At the DFT-r2SCAN level, tetragonal Cd2 Ga1 K1 Se4 in I$\bar{4}$, tetragonal (remark: without LO-TO splitting) shows a highest zone-center phonon of 225 cm-1.

At the r²SCAN+SOC level, tetragonal Al1 Nb2 Ta1 in P4/mmm, tetragonal shows a formation energy of -0.2 eV/atom.

According to rMS-RPBEl, monoclinic Ta3 V1 in P2/m, monoclinic has a theoretical band gap of 0.0 eV.

According to TASK, tetragonal Br6 Se1 Tl2 in I4/m, tetragonal has an electron effective mass of 0.67 m_e.

According to r²SCAN+D3(BJ), chalcopyrite CuBSe$_2$ in I$\bar{4}$2d, tetragonal has a static dielectric constant of 10.

Experimentally, KNO3 (R3m) has a = 5.433, c = 8.825 Å (single crystal, 123 K, single-crystal X-ray diffraction). Experimentally, KNO3 (saltpeter, Pnma) has a density of 2.11 g/cm³ (283.8 K). According to DFT-r2SCAN, phase III KNO$_3$ has a lattice constant a of 5.455 Å, a density of 2.248 g/cm³ and a mean distance to the nearest neighbour of 1.565 Å.

At the DFT (LDA) level, rhombohedral Ca1 Hf1 O3 in R3c, rhombohedral shows a volume of 12 Å³/atom.

Experiment gives BaAu5 (P6/mmm) a volume of 21.23 Å³/atom (diffraction). At the r²SCAN+D3(BJ)-ATM level, BaAu5 in P6/mmm shows a volume of 22 Å³/atom.

According to MS-PBEl, orthorhombic ordered Mg$_{0.4}$Zn$_{0.6}$O in Imm2, orthorhombic has an electron effective mass of 0.26 m_e.

At the r²SCAN+SOC level, tetragonal Mg2 Sc1 Sn1 in P4/mmm, tetragonal ((001) in-plane biaxial strain of -1.2%) shows a theoretical band gap of 0.0 eV.

At the DFT-r2SCAN level, orthorhombic Ca1 In4 La1 in Imm2, orthorhombic shows a formation energy of -0.6 eV/atom.

According to PET-OMat-S (machine-learned potential), MoAu6Al in P4/mmm (remark: not the ground state) has a bulk modulus of 126 GPa.